Calculated properties

cobalt palladium silicide Co₃PdSi₄ [R3] by SevenNet-l3i5 (machine-learned potential) → min. optical phonon freq. at Γ (imag. as negative) 113.8 1/cm
cobalt zinc oxide CoZnO₂ [Cm] by DFT (PBE) → electronic density of states near the Fermi level (within about 0.4 eV) 0.282 states/eV per atom, maximum local spin moment 2.394 μ_B
cesium lithium cadmium fluoride CsLiCdF₄ [P4/mmm] by DFT (PBE) → mass density 3.712 g cm⁻³, average nearest-neighbor distance 2.385 Å, cell length a 4.402 Å, lattice constant c 7.576 Å, Cd-site bond length averaged over the 6 nearest neighbours 2.200 Å
spinel cadmium indate, ε_biax = -1.5% in the (001) plane by PET-MAD-S 1.6 (machine-learned potential) → cell volume per atom 13.7 Å3/atom [measured: unstrained CdIn2O4 (Fd-3m): volume 13.75 Å³/atom (diffraction)]
tantalum niobium nitride TaNb₃N₄ [Pmm2], ε_biax = -1% in the (001) plane by DFT (PBEsol) → longest Nb–X distance (X = first-shell neighbor) 2.197 Å, strain perpendicular to the (001) plane 0.650 %
lutetium yttrium nitride LuY₂N₃ [Immm] by MACE-MPA-0 (machine-learned potential) → bulk modulus B 158 GPa
sodium manganese tantalum oxide NaMnTaO₅ [C2/c] by r2SCAN meta-GGA → maximum local spin moment 2.770 μ_B
GaAlO3 [Pmn21], +1% biaxial strain in the (001) plane by DFT (PBEsol) → longest Al–X distance (X = first-shell neighbor) 1.813 Å, strain perpendicular to the (001) plane -0.018 %
L10 PtNi [P4/mmm] by DFT (PBEsol) → net magnetization 0.48 μB per atom [measured: PtNi (disordered, Fm-3m): saturation moment per atom 0.25 μB (disordered, vibrating sample magnetometer)]
intermetallic Co₂NiAl [C2/m] by PET-OMat-S (machine-learned potential) → GH 64.19 GPa, VRH Young's modulus 170.7 GPa, isotropic Poisson ratio (VRH) 0.330, longitudinal wave velocity of the polycrystalline aggregate 5.837 km s⁻¹, polycrystalline transverse sound velocity 2.941 km s⁻¹, elastic Debye temperature θD 436.4 K
hafnium tungsten molybdenum nitride HfW₂MoN₂ [P4mm] by rSCAN → electronic density of states near the Fermi level (within about 0.2 eV) 0.301 states/eV per atom
intermetallic Ag₂CuSn [P3m1] by DFT-LDA → electronic density of states near the Fermi level (within about 0.2 eV) 0.328 states/eV per atom
hafnium aluminum nitride HfAlN [Pmn2₁] by DFT (PBE) (remark: doubtful: it includes the strain energy of another functional's geometry) → formation enthalpy -0.70 eV per atom
Na2TaNbO6 [R3], at 4 GPa by r2SCAN meta-GGA → cell volume per atom 11.6 Å3/atom
thortveitite-type indium germanate [C2/m], uniaxially strained by -1% along [010] by PET-OMat-S (machine-learned potential) → cell volume per atom 13.4 Å3/atom [measured: unstrained In2Ge2O7 (C2/m): volume 12.73 Å³/atom (300 K, diffraction)]
HgCd₅S₃Se₃ [Cm], ε_biax = +3% in the (001) plane by DFT (PBEsol) → longest Se–X distance (X = first-shell neighbor) 2.665 Å, strain perpendicular to the (001) plane -3.870 %
wurtzite gallium phosphide by DFT-LDA → formation enthalpy -0.39 eV per atom [measured: GaP (zincblende, F-43m): formation enthalpy -102.5 kJ/mol (300 K)]
Al₂Ga₂PAs₃ [P4̄m2], ε_biax = +1% in the (001) plane by r2SCAN meta-GGA → min. optical phonon freq. at Γ (imag. as negative) 77.21 1/cm, average high-frequency dielectric constant 9.446, polarization-averaged long-wavelength refractive index 3.073
CdBa2Ca2Pd3O8 [P4/mmm] by DFT (PBEsol) → electronic density of states near the Fermi level (within about 0.4 eV) 0.266 states/eV per atom
Ge₂Si [P3m1], uniaxially strained by -1% along [112̄0] by r2SCAN meta-GGA → cell length a 3.931 Å, lattice constant c 19.53 Å, mass density 4.433 g cm⁻³, average nearest-neighbor distance 2.404 Å, min. Si–1NN distance 2.381 Å, longest Si–X distance (X = first-shell neighbor) 2.416 Å
Sc3AlN [Pm-3m] by DFT (PBE) → cell volume per atom 17.3 Å3/atom
TaTe2 [P63/mmc] by PBE+D3(BJ) (remark: without LO-TO splitting) → ω_max(Γ) 218 1/cm
Ca₄CI₄ [I4/mmm], under an applied pressure of 4.5 GPa by SevenNet-0 (machine-learned potential) → cell volume per atom 27.0 Å3/atom
4H-germanium, ε_biax = +1.5% in the (101̄0) plane by Tersoff (force field) → min. optical phonon freq. at Γ (imag. as negative) 74.88 1/cm
hafnium zirconium oxide Hf₃ZrO₈ [I4̄2m], ε_biax = -1.5% in the (100) plane by DFT (PBE) → cell volume per atom 11.1 Å3/atom
BiSbSe₂Te [R3m] by PBE+D3(BJ) → hole effective mass (harmonic mean over directions) 0.126 m_e, GH 24.63 GPa, VRH Young's modulus 61.22 GPa, elastic constant C11 83.61 GPa, elastic constant C12 24.11 GPa
cubic STO, uniaxially strained by +3% along [111] by DFT (PBEsol) → electron effective mass 0.55 m_e [measured: SrTiO3 (Pm-3m): electron mass 1.5 mₑ (a cyclotron mass, at a low temperature, by quantum oscillations, on electron-doped single crystals)]
MoW₃S₆Se₂ [Imm2] by MS2 (remark: doubtful: it includes the strain energy of another functional's geometry) → formation enthalpy -0.76 eV per atom
indium copper oxide In₃Cu₅O₄ [C2] by SevenNet-l3i5 (machine-learned potential) → cell volume per atom 16.2 Å3/atom
InGaSe2 [P-6m2] by r2SCAN+D3(BJ) → formation enthalpy -0.66 eV per atom
Si₉C [Cm] by DFT (PBE) → formation enthalpy 0.12 eV per atom
niobium monoxide [Pm3̄m] by DFT (PBE) → electronic density of states near the Fermi level (within about 0.2 eV) 0.400 states/eV per atom